| Compound | Space group | System | Functional | Remark | Result | measured |
|---|---|---|---|---|---|---|
| ZrSiC2 | P6_3mc | +1% biaxial strain in the (0001) plane | DFT (PBEsol) | without LO-TO splitting | highest-frequency Γ mode without LO–TO splitting 795 cm⁻¹ | - |
| Al9Nb3Ti4 | P4/mmm | - | DFT (PBEsol) | - | average DOS within approximately ±0.4 eV of the Fermi level 0.632 states/eV per atom | - |
| Ge5Si3 | P3m1 | at 6 GPa | DFT (PBE) | - | average volume per atom 21.0 Å^3/atom | - |
| Al2GaSb3 | P3m1 | - | DFT-LDA | - | average volume per atom 28.2 Å^3/atom | - |
| Sc2Ca2CAs2 | P-6m2 | +2.4% uniaxial strain along [0001] | r2SCAN meta-GGA | - | average volume per atom 23.7 Å^3/atom | - |
| SnO2 | C2 | - | DFT (PBE) | - | E_f -1.28 eV atom⁻¹ | SnO2 (P42/mnm): formation enthalpy -577.6 kJ/mol (298 K) |
| Pd3CoSe2Te2 | P3m1 | - | MACE-MPA-0 (machine-learned potential) | - | stiffness matrix element C11 118.3 GPa; stiffness matrix element C12 93.45 GPa; stiffness matrix element C13 77.46 GPa; stiffness matrix element C33 129.5 GPa; stiffness matrix element C44 -1.24 GPa | - |
| GaInAs2 | P3m1 | - | r2SCAN meta-GGA | - | stiffness matrix element C44 29.03 GPa; Poisson's ratio (Hill) 0.262; hardness (Vickers, empirical estimate) 5.236 GPa; speed of sound (longitudinal, polycrystalline) 4.456 km s⁻¹; shear sound speed (polycrystalline) 2.529 km s⁻¹; Debye temperature from elastic constants 284.0 K | - |
| BiZnCu6 | Pmm2 | - | DFT (PBE) | - | average DOS within approximately ±0.2 eV of the Fermi level 0.297 states/eV per atom | - |
| ZrHf3N2 | Amm2 | - | DFT (PBE) | - | average volume per atom 15.7 Å^3/atom | - |
| rock-salt TaC | - | - | AM05 | - | stiffness matrix element C44 183.6 GPa; Poisson's ratio (Hill) 0.225; speed of sound (longitudinal, polycrystalline) 6.700 km s⁻¹; shear sound speed (polycrystalline) 3.991 km s⁻¹; Debye temperature from elastic constants 592.9 K | C44 190 GPa (B1, single crystal, neutron data), Poisson's ratio 0.24 (298 K), Debye temperature 573 K (from elastic constants, per gram-atom basis, average or preferred value) |
| KAgO | I4/mmm | - | DFT (PBEsol) | - | average volume per atom 21.6 Å^3/atom | volume 22.40 Å³/atom (diffraction) |
| MgGe2ZnO4 | P3m1 | - | DFT (PBE) | - | average volume per atom 15.6 Å^3/atom | - |
| PbMgZr2O6 | P4/mmm | - | DFT (PBEsol) | - | average volume per atom 13.8 Å^3/atom | - |
| Mo3ZrN4 | P-6m2 | P3m1 order with 6% unlike pairs | DFT (PBEsol) | - | E_f -0.78 eV atom⁻¹ | - |
| rock-salt SnP | Fm-3m | -1.5% uniaxial strain along [001] | DFT (PBEsol) | - | average volume per atom 20.8 Å^3/atom | - |
| VTiO4 | Cmmm | -1% uniaxial strain along [010] | DFT (PBE) | - | maximum distance from Ti to its first-shell neighbors 1.999 angstrom; mean transverse strain ε_trans 0.126 % | - |
| H2CdO2 | P-3m1 | +0.5% biaxial strain in the (0001) plane | DFT-LDA | - | E_strained − E_unstrained 0.244 meV/atom; average in-plane stress (tensile positive) 0.805 GPa | - |
| BiTi2LaO6 | R32 | +0.8% biaxial strain in the (0001) plane | r2SCAN meta-GGA | - | lattice constant a 5.736 angstrom; c-axis length 12.95 angstrom; theoretical density 7.287 g cm⁻³; average nearest-neighbor distance ⟨dNN⟩ 2.099 angstrom; shortest La nearest-neighbour distance 2.439 angstrom; maximum distance from La to its first-shell neighbors 2.753 angstrom | - |
| Sb8Se6Te5S | - | sheet, +3% biaxial strain in its plane | PET-MAD-S 1.6 (machine-learned potential) | - | E_strained − E_unstrained 6.038 meV/atom; mean in-plane 2D stress (positive = tensile) 1.270 N/m | - |
| In2GaAlP4 | Cm | - | DFT (PBEsol) | - | lattice constant a 26.22 angstrom; lattice parameter b 4.001 angstrom; c-axis length 6.941 angstrom; theoretical density 4.123 g cm⁻³; average nearest-neighbor distance ⟨dNN⟩ 2.404 angstrom; β (conventional cell) 95.09 deg | - |
| Mg5Se2Te3 | C2/m | - | DFT (PBE) | - | E_f -0.96 eV atom⁻¹ | - |
| NbLi5O5 | C2/m | - | r2SCAN meta-GGA | doubtful: it includes the strain energy of another functional's geometry | E_f -2.52 eV atom⁻¹ | - |
| Rh2O3 | R-3c | +1.5% biaxial strain in the (10-10) plane, other dimensions held | MACE-MPA-0+D3(BJ) (machine-learned potential) | - | E_strained − E_unstrained 7.092 meV/atom; average in-plane stress (tensile positive) 6.788 GPa | - |
| pyrophanite (TiMnO3) | - | - | mBJ | - | magnetic moment per atom 0.00 Bohr magnetons per atom | - |
| Co2Ir | P3m1 | -3% biaxial strain in the (0001) plane | DFT (PBE) | - | average volume per atom 11.9 Å^3/atom | - |
| MnNiC2O6 | R-3 | - | vdW-DF-cx | - | magnetic moment per atom 0.30 Bohr magnetons per atom | - |
| gamma-FeTiH2 | Cmmm | - | DFT (PBE) | - | maximum distance from H to its first-shell neighbors 1.985 angstrom | - |
| SnMoTe4 | P2/m | - | DFT-LDA | - | average DOS within approximately ±0.2 eV of the Fermi level 0.673 states/eV per atom | - |
| L10 HgPd | - | +4.5% biaxial strain in the (001) plane | PET-OMat-S (machine-learned potential) | - | average volume per atom 18.3 Å^3/atom | unstrained HgPd (P4/mmm): volume 16.95 Å³/atom (diffraction) |
| Al8NiCoRh2Ru4 | Cmmm | - | vdW-DF-C09 | - | average volume per atom 13.0 Å^3/atom | - |
| PbTiBa2O6 | Fm-3m | - | revTPSS | doubtful: it includes the strain energy of another functional's geometry | E_f -2.45 eV atom⁻¹ | - |